At the PET-OMat, Reuss's bound at 300 K, on a structure that the potential relaxed and DFT didn't level, body-centered cubic Li shows a bulk modulus of 12 GPa. Experiment gives Li (Im-3m) a bulk modulus of 11.6 GPa (experimental value quoted from Kittel's table).
At the LAK, Reuss's bound, as under hydrostatic pressure level, YAB (YAl3(BO3)4) (R32) shows a bulk modulus of 196 GPa.